Crystal, Space group, Case, Method, Remark, Result, experiment
Mg6SSe2Te3, Pm, -, PBEsol, -, static relative permittivity 8, -
LuNbO4, Cmcm, -, PBEsol, -, isotropic shear modulus μ (Hill approximation) 33.05 GPa; E_Hill 85.29 GPa; Poisson's ratio (Voigt–Reuss–Hill average) 0.290; longitudinal wave speed cL in a polycrystal 4.336 km s⁻¹; transverse sound velocity vt of the polycrystalline aggregate 2.357 km s⁻¹, -
BeMg2ZnSeTe3, Amm2, -, r²SCAN, -, lowest Γ-point phonon frequency excluding acoustic modes (imaginary reported as negative) 49.81 cm^-1, -
B-Ta2O5, C2/c, "-1.5% biaxial strain in the (001) plane, other dimensions held", r²SCAN, -, static relative permittivity 30, "unstrained Ta2O5 (phase not stated): static permittivity 25 (298 K, approximate)"
AgGaCl3Br, P1, -, r²SCAN, -, volume per atom 30 Å3/atom, -
RuPdAl2, P4/mmm, -, PET-OMAD-S (machine-learned potential), -, elastic-constant Debye temperature TD 481.5 K, -
K2TeI6, Fm-3m, -, HSE06, -, volume per atom 45 Å3/atom, -
SrAg2GaGe, I4mm, -, vdW-DF-cx, -, D(E) averaged from about 0.2 eV below to about 0.2 eV above EF 0.391 states/eV per atom, -
SrScInO4, Cmc21, -, PBEsol, -, me* 0.42 m₀, -
MoMnFeAl, P4mm, "+3.6% biaxial strain in the (100) plane, other dimensions held", r²SCAN, -, average nearest-neighbor distance ⟨dNN⟩ 2.558 angstrom; shortest Al nearest-neighbour distance 2.599 angstrom; first-shell Al bond distance (max.) 3.039 angstrom, -
YCo2Ni2Sn, Cmmm, -, PBEsol, -, ΔEf -0.2 eV/atom, -
Mg4SiGeO8, F-43m, -, r²SCAN+D3(BJ), doubtful: it includes the strain energy of another functional's geometry, ΔEf -2.8 eV/atom, -
Au2AgIn, I4/mmm, -, PBEsol, -, lowest Γ-point phonon frequency excluding acoustic modes (imaginary reported as negative) 65.46 cm^-1; ρph(300 K) in the ab plane 7.654 micro-ohm cm; c-axis resistivity due to electron-phonon scattering at 300 K 7.962 micro-ohm cm; λe-ph 0.441; average distance an electron travels between collisions at 300 K 11.84 nm, -
K2CaZrS4, P2/m, -, optB86b-vdW, -, computed band gap 1.1 eV, -
CaZrSi2O7, C2, -, MACE-MPA-0 (machine-learned potential), -, volume per atom 13 Å3/atom, volume 12.38 Å³/atom (diffraction)
Ge8S3Se4Te, R3m, -, PBE0, -, "computed direct gap Eg,dir 1.507 eV", -